Computed values

compound	symmetry	case	theory	remark	result	lab value
WNbO4	Cmmm	-	GGA-PBE	-	density ρ 8.096 g/cc; mean nearest-neighbour distance 2.009 angstrom; a 7.034 angstrom; cell parameter along the b axis 7.101 angstrom; cell length c 2.798 angstrom	-
As$_{2}$Ta	#139	-	GGA-PBE	-	density of states within about 0.2 eV of the Fermi energy 0.461 states/eV per atom; ⟨v$_{F}$⟩ 8.829 10⁵ m/s	-
MoN$_{8}$Nb$_{7}$	#25	+0.8% biaxial strain in the (010) plane	PET-OMat-S (machine-learned potential)	-	volume per atom 11 Å³/atom	-
1T-HfSe2	P-3m1	+1.5% shear strain between [11-20] and [0001]	optB88-vdW	-	lowest zone-center optical phonon frequency (negative if imaginary) 88.29 cm^-1	-
AsGa$_{4}$P$_{2}$Sb	#160	on the lattice of In4P2AsSb	GFN1-xTB (tight binding)	-	elastic constant C$_{44}$ 21.43 GPa; VRH Poisson's ratio 0.317; polycrystalline P-wave velocity 3.295 km/s; S-wave velocity of the polycrystalline material 1.704 km/s; elastic Debye temperature θ$_{D}$ 185.7 K	-
Te2MoO9	Cmmm	-	PW91	doubtful: the gap is so narrow that the bands may be inverted	CBM effective mass 0.35 m_e	-
CrCuF$_{5}$	#62	-	PBE+U	-	magnetization M 0.6 μ_B/atom	-
LaNiSi	#109	-3% biaxial strain in the (001) plane	GGA-PBE	-	density of states within about 0.2 eV of the Fermi energy 0.749 states/eV per atom	-
S$_{2}$Ta$_{3}$	#39	+1.5% biaxial strain in the (100) plane	CHGNet 0.3.0 (machine-learned potential)	-	volume per atom 19 Å³/atom	unstrained S2Ta3 (Aem2): volume 18.05 Å³/atom (diffraction)
O$_{4}$TaY	#115	-	r2SCAN meta-GGA	-	harmonic mean of the directional hole effective masses 1.385 m_e	-
HfN$_{4}$Ti$_{3}$	#65	+3% biaxial strain in the (100) plane, other dimensions held	GFN1-xTB (tight binding)	-	strain energy 26.86 meV atom⁻¹; mean in-plane normal stress in the tension-positive convention 13.00 GPa	-
AgCu3Ni2Sn2	Pm	+1% biaxial strain in the (001) plane	GGA-PBEsol	-	calculated bandgap energy 0.0 eV	-